Calculated properties

optB88-vdW run on CrGeMn2S6 (R3) finished: total magnetic moment per atom = 0.60 Bohr magnetons per atom
r²SCAN run on Ag2AlH5 (P4/mmm), on the lattice of Na2AlH5 finished: mean nearest-neighbour distance = 1.942 angstrom, avg. NN distance at the Ag site (10 neighbors) = 2.564 angstrom
PBEsol+DMFT run on B4Mo3Pt (Pmmm) finished: calculated band gap = 0.00 eV
WC run on CaGe2S3 (I4/mmm) finished: calculated band gap = 0.55 eV
HSEsol run on O4TaV (Pmc2_1) (remark: doubtful) finished: calculated band gap = 2.56 eV
HSE run on wurtzite-derived Mg2N3P, ε_[010] = -2.4%, uniaxial finished: mean atomic volume = 10.6 Å^3/atom; vs experiment: unstrained Mg2N3P (Cmc21): volume = 10.87 Å³/atom (diffraction)
r²SCAN run on BaBiLi (P6_3/mmc) finished: mean atomic volume = 33.5 Å^3/atom
rev-vdW-DF2 run on Mn2Cl2BrI (Cm), spins 120° spiral finished: total magnetic moment per atom = 0.00 Bohr magnetons per atom